Simulation summary

Compound; Space group; System; Functional; Remark; Result; expt.
ordered Mg0.4Zn0.6O; Imm2; +3.6% equibiaxial strain in (010); HSE06@PBE; -; calculated bandgap energy 3.03 eV; Mg0.4Zn0.6O (alloy, wurtzite, P63mc): optical gap = 4.35 eV (film, 298 K, approximate, excitonic absorption edge, barrier layers, optical transmittance)
CoNi3Si8; C2/m; +1.2% [010]/[100] shear strain; MACE-MPA-0 (machine-learned potential); -; "E_strained − E_unstrained 0.285 meV/atom; shearing stress (τ) 0.572 GPa"; -
AuGa3; I4/mmm; -; PBEsol; -; formation energy per atom -0.04 eV per atom; -
ZrSi2Ge3; Cm; -; PET-OMAD-S (machine-learned potential); -; formation energy per atom -0.03 eV per atom; -
ordered In0.5Al0.5N; P3m1; -; PBEsol+D3(BJ); -; calculated min. direct gap 1.045 eV; In0.5Al0.5N (alloy, wurtzite, P63mc): optical gap = 2.56 eV (film, sputtered on sapphire, degenerate n-type 10^20-10^21 cm-3, Burstein-Moss shifted)
CuAu-ordered Ga2PAs; P-4m2; -; GFN1-xTB (tight binding); -; B_0 63 GPa; -
RuMo2Pd; P4/mmm; -; PBE; -; V/N 15.6 Å³/atom; -
Al2NP; Pmc21; -; PBE+D4; -; m_e* 0.25 m_e; -
SnOS; P213; -; PBE; -; "polycrystalline shear modulus in the Voigt-Reuss-Hill approximation 11.92 GPa; polycrystalline Young's modulus (Hill) 34.28 GPa; elastic stiffness c11 103.6 GPa; elastic stiffness c12 87.66 GPa; elastic stiffness c44 15.61 GPa; Poisson's ratio (Hill) 0.439"; -
θ-TaN; P-6m2; -2.4% biaxial strain in the (0001) plane; PBE; -; V/N 10.5 Å³/atom; unstrained TaN (P-6m2): volume = 10.78 Å³/atom (diffraction)
TiSi2O6; C222; -; r2SCAN; -; harmonic mean of the directional hole effective masses 2.096 m_e; -
Ta2NbSi6; C222; -; r2SCAN; doubtful: it includes the strain energy of another functional's geometry; formation energy per atom -0.47 eV per atom; -
ScAs2S4I; P4/mmm; -; PET-MAD-S 1.6 (machine-learned potential); -; V/N 27.5 Å³/atom; -
SnSi3C2Ge2; P3m1; -; PBE; -; density of states within about 0.2 eV of the Fermi energy 0.200 states/eV per atom; -
FeSbO4; Cmmm; -; r2SCAN; -; maximum site-projected spin moment 3.943 μB; -
Pt2PdIrSi4; Pm; -; PBE; doubtful: it includes the strain energy of another functional's geometry; formation energy per atom -0.65 eV per atom; -
AlYO3; P3m1; -; SevenNet-l3i5 (machine-learned potential); doubtful: the cell is unstable against strain in DFT; "elastic stiffness c44 39.61 GPa; Poisson's ratio (Hill) 0.292; v_L (polycrystal) 5.655 km s⁻¹; polycrystalline shear wave velocity 3.064 km s⁻¹; θ_D from elastic constants 437.3 K"; "AlYO3 (Pnma): longitudinal speed of sound = 8.127 km/s (isotropic value from measured K); AlYO3 (perovskite structure, Pnma): transverse speed of sound = 4.57 km/s (polycrystal)"
Ga4Al2P5As; Pmm2; -; PBEsol; without LO-TO splitting; top zone-centre optical mode 455 cm^-1; -
CuFeSeTe; Pmm2; -; PBE; -; maximum site-projected spin moment 3.072 μB; -
AuFe; R-3m; -; MACE-MPA-0 (machine-learned potential); -; V/N 15.3 Å³/atom; -
WO3; Pm-3m; +1% equibiaxial strain in (001); PBEsol; -; V/N 14.0 Å³/atom; unstrained WO3 (P21/c): volume = 13.24 Å³/atom (diffraction)
InGaAlP3; P3m1; -; SevenNet-l3i5 (machine-learned potential); -; "polycrystalline shear modulus in the Voigt-Reuss-Hill approximation 35.95 GPa; polycrystalline Young's modulus (Hill) 90.80 GPa; elastic stiffness c11 114.8 GPa; elastic stiffness c12 37.61 GPa; elastic stiffness c13 33.40 GPa; elastic stiffness c33 137.6 GPa"; -
YCd2Si2; P-3m1; -; PET-OMat-S (machine-learned potential); -; elastic stiffness c44 21.77 GPa; -
CdSnZn2O4; C2/m; -; LDA; -; harmonic mean of the directional hole effective masses 1.749 m_e; -